Simulation summary

r2SCAN meta-GGA gives As substituting for Zn in ZnGeO3 (Pnma) (1 in 8) a substitutional energy of 4.29 eV. DFT (PBEsol) predicts that VPd2NiGe2 (P-4m2, #115) has a magnetization M of 0.37 Bohr magnetons per atom. DFT-LDA predicts that gallium at the platinum position (next to 3 Cu and 9 Pt) in Pt6Pd2Cu (P-6m2, #187) (x_Ga = 16.7%) has a density of electronic states g(E) within roughly 0.4 eV on either side of the Fermi level of 1.064 states/eV per atom. PBEsol+SOC gives Y substituting for Pu in PuH3 (P63/mmc) (1 in 6) (remark: not the ground state) a density of electronic states g(E) within roughly 0.4 eV on either side of the Fermi level of 0.946 states/eV per atom, a net spin magnetisation per cell of 22.52 μ_B, a maximum local spin moment of 4.414 μ_B and a largest magnitude of the atomic orbital moment μL of 2.701 μ_B. PBEsol+SOC gives a (111) slab of NbW (Fd-3m, #227) (18.5 Å thick) a specific surface energy of 3.21 J/m². r2SCAN+D3(BJ)-ATM predicts that MgMoF6 (C2/m) has a ΔHf of -3.07 eV per atom. r2SCAN+SOC predicts that Te substituting for P in Y2Rh5P2 (P4/mmm) (1 in 8) has a density of electronic states g(E) within roughly 0.4 eV on either side of the Fermi level of 0.445 states/eV per atom. PET-OMAD-S (machine-learned potential) gives a (110) slab of TiRuRhAl (F-43m, #216) (6.4 Å thick) a specific surface energy of 2.47 J/m². DFT-LDA gives a (010) slab of Cu2SnS3 (Imm2, #44) (11.4 Å thick) a calculated E_gap of 0.00 eV. r2SCAN meta-GGA predicts that Mn4As6S3 (R3m, #160) has a cell length a of 6.758 angstrom and a cell length c of 16.63 angstrom. DFT (PBEsol) gives the (110) surface of YAg2Al2 (P4/nmm) (6.4 Å film) an electron work function of 4.00 eV. DFT (PBEsol) predicts that ScCo2Sn (P4/mmm, #123) has an elastic constant C13 of 122.3 GPa, an elastic constant C33 of 202.7 GPa, an elastic constant C44 of 73.46 GPa, a maximum local spin moment of 0.519 μ_B, an isotropic Poisson ratio (VRH) of 0.305 and a polycrystalline longitudinal elastic wave velocity vl of 5.396 km/s. Measurements on ScCo2Sn (Fm-3m) find an ordered moment of 0.55 μB (for Co, magnetization at 5 K). HSE12s+SOC gives a neutral titanium monovacancy (6-fold site) in Ti6AuAs2 (P31m, #157) (calculated in a cell of 27 atoms) a density of electronic states g(E) within roughly 0.4 eV on either side of the Fermi level of 0.621 states/eV per atom. r2SCAN meta-GGA gives a (10-11) slab of Rh4Ni (R-3m, #166) (9.2 Å thick) (remark: doubtful) a specific surface energy of 2.54 J/m². r2SCAN meta-GGA gives antimony at the lead position in pyrite-type PbO2 (1-in-8 replacement) (remark: doubtful) a substitutional energy of -2.48 eV. vdW-DF3-opt1 gives a sheet of MoSeTe (P63mc) (1 layer) (remark: doubtful) an electron affinity (EA) of 4.36 eV. r2SCAN meta-GGA gives the (11-20) surface of Be6NiZn (R-3m) (7.3 Å film) a calculated E_gap of 0.00 eV. SevenNet-l3i5 (machine-learned potential) gives the (110) surface of Nb4Mo (I4/m) (5.1 Å film) a specific surface energy of 2.25 J/m². DFT-LDA predicts that a (110) slab of Ti5Co4Cu (P4/mmm, #123) (8.3 Å thick) has a magnetization M of 0.00 Bohr magnetons per atom. PBEsol+D3(BJ) gives a sheet of MgTe (R-3m) (2 layers) an electron affinity (EA) of 3.32 eV. MACE-MPA-0+D3(BJ) (machine-learned potential) gives ScGaO3 (R-3, #148) a ΔHf of -2.81 eV per atom. DFT (PBEsol) gives zinc at the manganese position in Ta2CrMn3 (R-3m, #166) (x_Zn = 8.33%) a density of electronic states g(E) within roughly 0.4 eV on either side of the Fermi level of 1.188 states/eV per atom, a DOS spin polarization near EF of 6.30 %, a net spin magnetisation per cell of 5.36 μ_B and a maximum local spin moment of 0.655 μ_B. MS0 predicts that a sheet of PdSeO3 (C2/m, #12) (3 monolayers) has an ionization energy of 5.16 eV. HSE06 hybrid DFT gives the (100) surface of Rb2CaCl2I2 (I4/mmm) (10.6 Å film) a specific surface energy of 0.17 J/m². DFT (PBEsol) predicts that the (110) surface of Pt3Ni7 (Pmm2) (8.4 Å film) has a density of electronic states g(E) within roughly 0.2 eV on either side of the Fermi level of 1.702 states/eV per atom, a DOS spin polarization near EF of -62.48 % and a maximum local spin moment of 0.792 μ_B. r2SCAN meta-GGA predicts that a neutral germanium monovacancy (site 1 of 2) in SrLaIr4Ge4 (P4/mmm, #123) (calculated in a cell of 30 atoms) has an average nearest-neighbor outward relaxation at the defect site of -0.111 angstrom and a largest displacement of a host atom of 0.136 angstrom. HSE06 hybrid DFT gives ordered LiBr0.5I0.5 (I-42d, #122) a volume per atom of 28.8 Å³/atom. DFT (PBEsol) predicts that a (010) slab of ordered Hg0.5Zn0.5Se (Cm, #8) (8.3 Å thick) has a calculated E_gap of 1.05 eV. DFT (PBEsol) gives Pd5Sn (Cmme) (remark: without LO-TO splitting) a top zone-centre optical mode of 222 1/cm. DFT (PBEsol) predicts that a (001) film of LaBiO4 (about 10 Å thick (on the ordered crystal's own axes), with S for the outermost O) has an average nearest-neighbor distance of 2.168 angstrom, a thickness t measured between outermost atomic centres of 10.89 angstrom and a distance from a substituent to the closest unsubstituted atom of the slab of 2.436 angstrom. DFT (PBEsol) predicts that a (111) slab of Pd6BBi2 (Fm-3m, #225) (4.8 Å thick) has an electron work function of 4.66 eV. r2SCAN meta-GGA gives the neutral hafnium self-interstitial in HfPdIn2 (P4/mmm, #123) (32 atoms per supercell, pure elements as reference) a defect formation enthalpy ΔHf of 4.30 eV.